DFT results

r2SCAN shifted to the HSE06 gap gives K3(BF4)F2 (Cmc21) a static refractive index n(0) of 1.35, an electronic contribution to the dielectric constant of 1.84, a refractive index at 589 nm of 1.36, a Δn (long-wavelength limit) of 0.002, a birefringence (λ = 589 nm) of 0.003 and an Abbe number (ν_d) of 110.

r2SCAN shifted to the HSE06 gap predicts that BaHgF6 (R-3m) has a static refractive index n(0) of 2.07, an electronic contribution to the dielectric constant of 4.29, a refractive index at 589 nm of 2.57, a Δn (long-wavelength limit) of 0.334, a birefringence (λ = 589 nm) of 0.631 and a photon energy hν at the 1 per micron onset of direct absorption of 2.49 eV.

r2SCAN shifted to the HSE06 gap gives Li4HoTm3S8 (R-3m) a static refractive index n(0) of 2.32, an electronic contribution to the dielectric constant of 5.38, a refractive index at 589 nm of 2.43, a Δn (long-wavelength limit) of 0.095, a birefringence (λ = 589 nm) of 0.117 and an Abbe number (ν_d) of 16.

r2SCAN shifted to the HSE06 gap predicts that Rb3AcPu2O9 (P-3m1) has a static refractive index n(0) of 2.13, an electronic contribution to the dielectric constant of 4.52, a refractive index at 589 nm of 2.23, a Δn (long-wavelength limit) of 0.033, a birefringence (λ = 589 nm) of 0.052 and a photon energy hν at the 1 per micron onset of direct absorption of 2.58 eV.

r2SCAN+U shifted to the HSE06 gap gives Mn2Sb2O7 (P3_121) a static refractive index n(0) of 1.94, an electronic contribution to the dielectric constant of 3.78, a refractive index at 589 nm of 1.99, a Δn (long-wavelength limit) of 0.011, a birefringence (λ = 589 nm) of 0.009 and a photon energy hν at the 1 per micron onset of direct absorption of 3.62 eV.

r2SCAN+rVV10 shifted to the HSE06 gap gives Rb4As2S5 (Cm) a static refractive index n(0) of 1.98, an electronic contribution to the dielectric constant of 3.90, a refractive index at 589 nm of 2.07, a Δn (long-wavelength limit) of 0.156, a birefringence (λ = 589 nm) of 0.190 and an Abbe number (ν_d) of 13.

r2SCAN+rVV10 shifted to the HSE06 gap predicts that CsHfPS5 (P-1) has a static refractive index n(0) of 2.20, an electronic contribution to the dielectric constant of 4.84, a refractive index at 589 nm of 2.31, a Δn (long-wavelength limit) of 0.154, a birefringence (λ = 589 nm) of 0.203 and an Abbe number (ν_d) of 13.

r2SCAN shifted to the HSE06 gap predicts that AgSeF5 (Cc) has a static refractive index n(0) of 1.64, an electronic contribution to the dielectric constant of 2.70, a refractive index at 589 nm of 1.66, a Δn (long-wavelength limit) of 0.136, a birefringence (λ = 589 nm) of 0.146 and an Abbe number (ν_d) of 46.

r2SCAN+U shifted to the HSE06 gap gives wurtzite CoO (P6_3mc) a static refractive index n(0) of 2.02, an electronic contribution to the dielectric constant of 4.08, a refractive index at 589 nm of 2.09, a Δn (long-wavelength limit) of 0.023, a birefringence (λ = 589 nm) of 0.025 and a photon energy hν at the 1 per micron onset of direct absorption of 3.40 eV. Experimentally, CoO (B1, Fm-3m) has a refractive index of 2.33 (at 589 nm). Experimentally, CoO (Fm-3m) has an electronic permittivity of 5.3 (experimental column of Table I).

r2SCAN+rVV10 shifted to the HSE06 gap predicts that RbIn2NpI6 (R3) has a static refractive index n(0) of 2.04, an electronic contribution to the dielectric constant of 4.14, a refractive index at 589 nm of 2.13, a Δn (long-wavelength limit) of 0.010, a birefringence (λ = 589 nm) of 0.012 and an Abbe number (ν_d) of 15.

r2SCAN shifted to the HSE06 gap predicts that RbCdInF6 (Imma) has a static refractive index n(0) of 1.42, an electronic contribution to the dielectric constant of 2.01, a refractive index at 589 nm of 1.43, a Δn (long-wavelength limit) of 0.006, a birefringence (λ = 589 nm) of 0.007 and an Abbe number (ν_d) of 71.

r2SCAN+rVV10 shifted to the HSE06 gap gives Rb2UOS3 (Immm) a static refractive index n(0) of 2.38, an electronic contribution to the dielectric constant of 5.66, a refractive index at 589 nm of 2.78, a Δn (long-wavelength limit) of 0.436, a birefringence (λ = 589 nm) of 0.958 and a photon energy hν at the 1 per micron onset of direct absorption of 1.70 eV.

r2SCAN+rVV10 shifted to the HSE06 gap predicts that C6H20N4Si (P-1) has a static refractive index n(0) of 1.57, an electronic contribution to the dielectric constant of 2.47, a refractive index at 589 nm of 1.59, a Δn (long-wavelength limit) of 0.024, a birefringence (λ = 589 nm) of 0.025 and an Abbe number (ν_d) of 56.

r2SCAN shifted to the HSE06 gap gives LaNdCu2O4 (P-3m1) a static refractive index n(0) of 2.04, an electronic contribution to the dielectric constant of 4.18, a refractive index at 589 nm of 2.13, a Δn (long-wavelength limit) of 0.126, a birefringence (λ = 589 nm) of 0.160 and an Abbe number (ν_d) of 16.

r2SCAN shifted to the HSE06 gap predicts that AgCd3Hf3F20 (P6_3/m) has a static refractive index n(0) of 1.63, an electronic contribution to the dielectric constant of 2.64, a refractive index at 589 nm of 1.75, a Δn (long-wavelength limit) of 0.330, a birefringence (λ = 589 nm) of 0.616 and a photon energy hν at the 1 per micron onset of direct absorption of 2.85 eV.

r2SCAN shifted to the HSE06 gap predicts that Sr2InIO6 (C2/m) has a static refractive index n(0) of 2.32, an electronic contribution to the dielectric constant of 5.39, a refractive index at 589 nm of 2.53, a Δn (long-wavelength limit) of 0.025, a birefringence (λ = 589 nm) of 0.043 and a photon energy hν at the 1 per micron onset of direct absorption of 2.75 eV.

r2SCAN shifted to the HSE06 gap gives ScPaS3 (Cmcm) a static refractive index n(0) of 4.28, an electronic contribution to the dielectric constant of 18.4, a refractive index at 589 nm of 1.58, a Δn (long-wavelength limit) of 1.128, a birefringence (λ = 589 nm) of 0.214 and a photon energy hν at the 1 per micron onset of direct absorption of 0.84 eV.

r2SCAN shifted to the HSE06 gap predicts that Ce2AcCuN4 (Cmcm) has a static refractive index n(0) of 3.15, an electronic contribution to the dielectric constant of 9.90, a refractive index at 589 nm of 3.84, a Δn (long-wavelength limit) of 0.080, a birefringence (λ = 589 nm) of 0.323 and a photon energy hν at the 1 per micron onset of direct absorption of 1.84 eV.

r2SCAN shifted to the HSE06 gap gives SrPmAl3O7 (Cmm2) a static refractive index n(0) of 1.72, an electronic contribution to the dielectric constant of 2.96, a refractive index at 589 nm of 1.74, a Δn (long-wavelength limit) of 0.032, a birefringence (λ = 589 nm) of 0.034 and an Abbe number (ν_d) of 55.

r2SCAN shifted to the HSE06 gap predicts that TlPd2S3 (R-3m) has a static refractive index n(0) of 3.44, an electronic contribution to the dielectric constant of 11.8, a refractive index at 589 nm of 5.15, a Δn (long-wavelength limit) of 0.333, a birefringence (λ = 589 nm) of 0.626 and a photon energy hν at the 1 per micron onset of direct absorption of 1.69 eV.

r2SCAN+U shifted to the HSE06 gap predicts that Ra2MnPuO6 (Fmmm) has a static refractive index n(0) of 2.17, an electronic contribution to the dielectric constant of 4.73, a refractive index at 589 nm of 2.25, a Δn (long-wavelength limit) of 0.125, a birefringence (λ = 589 nm) of 0.139 and an Abbe number (ν_d) of 17.

r2SCAN+rVV10 shifted to the HSE06 gap predicts that NbSeCl3 (P2/c) has a static refractive index n(0) of 2.34, an electronic contribution to the dielectric constant of 5.49, a refractive index at 589 nm of 2.59, a Δn (long-wavelength limit) of 0.301, a birefringence (λ = 589 nm) of 0.468 and a photon energy hν at the 1 per micron onset of direct absorption of 2.17 eV.

r2SCAN shifted to the HSE06 gap gives Na2AgAsO4 (Pmn21) a static refractive index n(0) of 1.69, an electronic contribution to the dielectric constant of 2.85, a refractive index at 589 nm of 1.72, a Δn (long-wavelength limit) of 0.027, a birefringence (λ = 589 nm) of 0.034 and an Abbe number (ν_d) of 31.

r2SCAN+rVV10 shifted to the HSE06 gap predicts that C22H32N4O4 (P-1) has a static refractive index n(0) of 1.71, an electronic contribution to the dielectric constant of 2.92, a refractive index at 589 nm of 1.75, a Δn (long-wavelength limit) of 0.290, a birefringence (λ = 589 nm) of 0.337 and an Abbe number (ν_d) of 24.

r2SCAN+rVV10 shifted to the HSE06 gap predicts that Bi2MnSe4 (Fd-3m) has a static refractive index n(0) of 3.33, an electronic contribution to the dielectric constant of 11.1, a refractive index at 589 nm of 4.12, a photon energy hν at the 1 per micron onset of direct absorption of 2.25 eV, a theoretical absorption onset relative to the band gap of 0.47 eV and a photon energy hν at the 10 per micron onset of direct absorption of 2.43 eV.

r2SCAN+rVV10 shifted to the HSE06 gap gives TlTbMgBr6 (P-31c) a static refractive index n(0) of 1.90, an electronic contribution to the dielectric constant of 3.60, a refractive index at 589 nm of 1.95, a Δn (long-wavelength limit) of 0.006, a birefringence (λ = 589 nm) of 0.005 and an Abbe number (ν_d) of 24.

r2SCAN shifted to the HSE06 gap gives AgNiSbS3 (P2_12_12_1) a static refractive index n(0) of 3.12, an electronic contribution to the dielectric constant of 9.76, a refractive index at 589 nm of 4.36, a Δn (long-wavelength limit) of 0.336, a birefringence (λ = 589 nm) of 0.872 and a photon energy hν at the 1 per micron onset of direct absorption of 1.89 eV.

r2SCAN+U shifted to the HSE06 gap predicts that Bi2VO5 (Ama2) has a static refractive index n(0) of 2.35, an electronic contribution to the dielectric constant of 5.54, a refractive index at 589 nm of 2.52, a Δn (long-wavelength limit) of 0.051, a birefringence (λ = 589 nm) of 0.134 and a photon energy hν at the 1 per micron onset of direct absorption of 2.29 eV.

r2SCAN+rVV10 shifted to the HSE06 gap predicts that Cs3AuO (P6_3/mmc) has a static refractive index n(0) of 2.11, an electronic contribution to the dielectric constant of 4.45, a refractive index at 589 nm of 2.31, a Δn (long-wavelength limit) of 0.085, a birefringence (λ = 589 nm) of 0.155 and a photon energy hν at the 1 per micron onset of direct absorption of 2.56 eV.

r2SCAN+rVV10 shifted to the HSE06 gap predicts that K4La3PuS8 (R-3m) has a static refractive index n(0) of 2.06, an electronic contribution to the dielectric constant of 4.26, a refractive index at 589 nm of 2.14, a Δn (long-wavelength limit) of 0.126, a birefringence (λ = 589 nm) of 0.153 and a photon energy hν at the 1 per micron onset of direct absorption of 2.92 eV.

r2SCAN shifted to the HSE06 gap gives KTlO (C2/m) a static refractive index n(0) of 2.19, an electronic contribution to the dielectric constant of 4.81, a refractive index at 589 nm of 2.39, a Δn (long-wavelength limit) of 0.069, a birefringence (λ = 589 nm) of 0.045 and a photon energy hν at the 1 per micron onset of direct absorption of 2.55 eV.

r2SCAN+rVV10 shifted to the HSE06 gap predicts that Ba5OSe4 (I4) has a static refractive index n(0) of 2.17, an electronic contribution to the dielectric constant of 4.69, a refractive index at 589 nm of 2.28, a Δn (long-wavelength limit) of 0.009, a birefringence (λ = 589 nm) of 0.007 and an Abbe number (ν_d) of 12.